Simulation summary

Li$_4$Ag$_2$PbBi in No. 160, In incorporated on the Li sublattice (In$_\text{Li}$) (next to 4 Ag and 4 Li), 1 out of 16 | DFT (LDA) (remark: doubtful: it includes the strain energy of another functional's geometry) | substitution energy: 1.00 eV
GaS in P-6m2, sheet, 2 layers | PBE+D3(BJ) | IP: 5.92 eV; vs observed: GaS (P63/mmc): ionisation energy 6.5 eV
IrWO5 in Amm2, (110) surface, 4.1 Å film | DFT-PBE | mean NN distance: 1.822 Å | film thickness t from the outermost nuclear positions: 4.840 Å | smallest interatomic separation: 1.696 Å
PbSnS$_2$ in No. 38, neutral antisite Sn on the S sublattice (Sn$_\text{S}$) (5-fold site), 24-site supercell | r2SCAN+rVV10 | average outward movement of the atoms coordinating the defect site: 0.028 Å | largest displacement of a host atom: 0.172 Å
Co$_{10}$AgPd$_3$ in No. 6 | DFT (LDA) | electronic density of states near the Fermi level (within about 0.4 eV): 1.112 states/eV per atom | near-E$_F$ spin polarization: -63.92 % | highest spin magnetic moment among all atomic sites: 1.738 μB
1T-TiSe$_2$ in No. 164, neutral O interstitial defect (O$_\text{i}$), Ti-rich limit, 27-atom supercell | PBE+D3(BJ) | defect formation enthalpy ΔH$_f$: -1.05 eV
(11-20)-oriented ordered In$_{0.4}$Ga$_{0.2}$Al$_{0.4}$P surface in No. 160, 6.0 Å thick film | revPBE+D3(BJ) | conduction band minimum below the vacuum level: 4.84 eV
YScN$_2$ in No. 2, neutral N vacancy (V$_\text{N}$) (next to 3 Sc and 3 Y), 24-atom supercell, referenced to the pure elements | SevenNet-0 (machine-learned potential) | defect formation enthalpy ΔH$_f$: 3.87 eV
TaW$_2$CN$_2$ in No. 38 | r2SCAN+rVV10 | electronic density of states near the Fermi level (within about 0.2 eV): 0.325 states/eV per atom
ordered Ba$_{0.5}$Sr$_{0.5}$O in No. 123, Y incorporated on the Ba sublattice (Y$_\text{Ba}$), 1 out of 8 | SevenNet-0 (machine-learned potential) | substitution energy: -2.27 eV
ordered Sc$_{0.25}$In$_{0.25}$Al$_{0.5}$N in No. 82, Pb incorporated on the In sublattice (Pb$_\text{In}$), 1 out of 4 | DFT-r2SCAN | theoretical max. energy gap near E$_F$: 1.660 eV | theoretical highest occupied to lowest unoccupied eigenvalue gap: 0.000 eV
(001)-oriented CoB surface in No. 62, 3.9 Å thick film | MACE-MPA-0 (machine-learned potential) | surface energy per unit area: 2.46 J m⁻²
Ga$_2$AlP$_2$Sb in No. 156, neutral Sb vacancy (V$_\text{Sb}$), 24-atom supercell, referenced to the pure elements | DFT-PBEsol (remark: doubtful) | defect formation enthalpy ΔH$_f$: 1.87 eV
(100)-oriented KIn$_2$Ga$_2$ surface in No. 139, 9.2 Å thick film | PET-OMAD-S (machine-learned potential) | surface energy per unit area: 0.49 J m⁻²
ZrNbCN in No. 123 | DFT-PBE | lattice constant a: 3.236 Å | unit-cell parameter c: 4.505 Å
PbSn3O8 in Cmmm, (010) surface, 10.4 Å film | PBE+D3(BJ) | theoretical VBM–CBM gap: 0.24 eV
Cd$_3$S$_2$Se in No. 156 | PBEsol0 | theoretical max. energy gap near E$_F$: 2.263 eV | theoretical highest occupied to lowest unoccupied eigenvalue gap: 2.263 eV
ordered RuGe$_{0.5}$Si$_{0.5}$ in No. 4, Co incorporated on the Ru sublattice (Co$_\text{Ru}$) (next to 3 Ge, 6 Ru and 4 Si), 1 out of 16 | DFT-r2SCAN (remark: doubtful: it includes the strain energy of another functional's geometry) | substitution energy: 0.50 eV
(010)-oriented HfZr$_2$CN$_2$ surface in No. 44, 9.1 Å thick film | SevenNet-l3i5 (machine-learned potential) | surface energy per unit area: 1.40 J m⁻²
ordered CuSe$_{0.25}$Te$_{0.75}$ in No. 187, As incorporated on the Te sublattice (As$_\text{Te}$) (site 1 of 2), 1 out of 12 | DFT-PBEsol | substitution energy: 0.05 eV
PbCdSeTe in No. 160, neutral antisite Pb on the Te sublattice (Pb$_\text{Te}$), 28-atom supercell, referenced to the pure elements | DFT (LDA) (remark: doubtful) | defect formation enthalpy ΔH$_f$: 1.74 eV
(010)-oriented B$_4$N$_3$P surface in No. 8, 4.1 Å thick film | PET-MAD-S 1.6 (machine-learned potential) | surface energy per unit area: 1.01 J m⁻²
TaWSe$_4$ in No. 164, neutral H interstitial defect (H$_\text{i}$), 36-site supercell | r2SCAN+rVV10 | electronic density of states near the Fermi level (within about 0.4 eV): 0.408 states/eV per atom
defect chalcopyrite ZnIn$_2$Te$_4$ | DFT-r2SCAN | theoretical VBM–CBM gap: 1.34 eV; vs observed: band gap 1.4 eV (indirect, photoconductivity)
rock-salt PbSe, In incorporated on the Pb sublattice (In$_\text{Pb}$), 1 out of 16 | DFT-PBE (remark: doubtful) | net spin magnetisation per cell: 0.000 μB | highest spin magnetic moment among all atomic sites: 0.000 μB
SiO2, (110) film, about 12 Å thick, with Se for the outermost O | DFT-r2SCAN (remark: doubtful) | electronic density of states near the Fermi level (within about 0.2 eV): 0.091 states/eV per atom
3C-SiC | DFT-PBEsol | average volume per atom: 10.4 A^3/atom; vs observed: volume 10.35 Å³/atom (diffraction)
ordered GaP$_{0.5}$As$_{0.5}$ in No. 160 | PET-OMat-S (machine-learned potential) | average volume per atom: 22.3 A^3/atom
Hf$_4$CN$_2$ in No. 67 | DFT-PBE | electronic density of states near the Fermi level (within about 0.4 eV): 0.462 states/eV per atom
ε-GaTe, atomically thin sheet, 3L | GLLB-SC | theoretical VBM–CBM gap: 1.15 eV; vs observed: GaTe (C2/m): band gap 1.67 eV (nanostructure, 4 layers, room-temperature photoluminescence peak)
Ga3Te2Se, sheet | DFT (LDA) | IP: 5.24 eV
InI in Cmcm, sheet, 2 layers | DFT (LDA) | conduction band minimum below the vacuum level: 3.39 eV